Calculated properties

Task: estimate the r²SCAN+rVV10 result for an ultrathin sheet of Sn2BiSb3Te8 [Pm, no. 6] (1-layer slab).
Answer: mh* (harmonic average over directions) 0.164 m_e

Q: What does DFT (PBEsol) give for CdTe?
A: The mh* (harmonic average over directions) is 0.115 m_e.
In the lab, CdTe (F-43m) shows a hole mass of 0.72 m_e.

Task: estimate the DFT (r2SCAN) result for an ultrathin sheet of bulk Janus 3R-MoSSe (thickness of 2 layers).
Answer: mh* (harmonic average over directions) 1.001 m_e

Q: What does PBE+D3(BJ) give for α-GaTe?
A: The mh* (harmonic average over directions) is 0.243 m_e.
In experiments on it, the hole mass is 0.6 m_e (single crystal, density-of-states mass from a fit to Hall data).

Q: What does GLLB-SC give for In2SeS [P3m1]?
A: The mh* (harmonic average over directions) is 0.260 m_e.

Q: What does WC give for an ultrathin sheet of alpha-PtO2 [P-3m1, no. 164] (thickness of 4 layers)?
A: The mh* (harmonic average over directions) is 1.864 m_e.

Task: estimate the r²SCAN+rVV10 result for BaPbHfZrO6 [Pmmm] (remark: doubtful).
Answer: mh* (harmonic average over directions) 0.576 m_e

Q: What does DFT (LDA) give for Y4ScInN6 [Cm, no. 8]?
A: The mh* (harmonic average over directions) is 0.559 m_e.

Task: estimate the r²SCAN+D3(BJ) result for Bi2Sb2S3Te3 [Cm, no. 8].
Answer: mh* (harmonic average over directions) 0.180 m_e

Task: estimate the DFT (PBEsol) result for RbGeCl3 [P21/m] (remark: doubtful).
Answer: mh* (harmonic average over directions) 1.809 m_e

Q: What does SCAN give for B4PN3 [P-43m]?
A: The mh* (harmonic average over directions) is 0.413 m_e and the ΔH_mix relative to BN (F-43m) and BP (F-43m) is 505.9 meV per atom.

Task: estimate the DFT (PBE) result for La4HfTi3O14 [R-3m, no. 166].
Answer: mh* (harmonic average over directions) 0.689 m_e and ΔH_mix relative to La2Ti2O7 (Fd-3m) and La2Hf2O7 (Fd-3m) 2.524 meV per atom

Task: estimate the DFT (r2SCAN) result for TiRuGe2O8 [Imm2, no. 44].
Answer: mh* (harmonic average over directions) 1.766 m_e and maximum atom-resolved spin moment 1.481 μ_B

Task: estimate the DFT (PBE) result for Ge2SnN4 [R3m, no. 160] (remark: doubtful).
Answer: mh* (harmonic average over directions) 0.885 m_e

Task: estimate the DFT (LDA) result for Al4As3P [P-43m].
Answer: mh* (harmonic average over directions) 0.243 m_e

Q: What does DFT (PBEsol) give for InGa3AlPAs4 [Cm, no. 8]?
A: The mh* (harmonic average over directions) is 0.309 m_e and the ΔH_mix relative to Ga4AlPAs4 (Imm2) and In4AlPAs4 (Imm2) is 8.237 meV per atom.

Q: What does DFT (LDA) give for K4Na4Si3GeAs8 [C2, no. 5] (remark: doubtful)?
A: The mh* (harmonic average over directions) is 1.090 m_e.

Task: estimate the PBE+U result for TiSiO4 [Pmn21].
Answer: mh* (harmonic average over directions) 1.722 m_e

Task: estimate the rev-vdW-DF2 result for an ultrathin sheet of alpha-SnSe [Pnma, no. 62] (thickness of 4 layers) (remark: doubtful).
Answer: mh* (harmonic average over directions) 0.268 m_e

Task: estimate the DFT (PBEsol) result for In2SiGeO7 [Cm, no. 8] (remark: doubtful).
Answer: mh* (harmonic average over directions) 2.333 m_e

Task: estimate the DFT (PBE) result for Mg2Cd2ZnS3Se2 [P1, no. 1].
Answer: mh* (harmonic average over directions) 0.704 m_e

Q: What does PBE+D3(BJ) give for an ultrathin sheet of Hf2TiS6 [C2/m, no. 12] (1-layer slab)?
A: The mh* (harmonic average over directions) is 0.219 m_e.

Task: estimate the PBEsol+D3(BJ) result for ordered ZnTe0.25Se0.75 [P-43m, no. 215].
Answer: mh* (harmonic average over directions) 0.180 m_e

Q: What does rVV10 give for AgBP2S6 [C2, no. 5]?
A: The mh* (harmonic average over directions) is 0.901 m_e, the polycrystalline shear modulus in the Voigt-Reuss-Hill approximation is 10.20 GPa, the Young's modulus E in the Hill approximation is 26.94 GPa and the VRH Poisson's ratio is 0.321.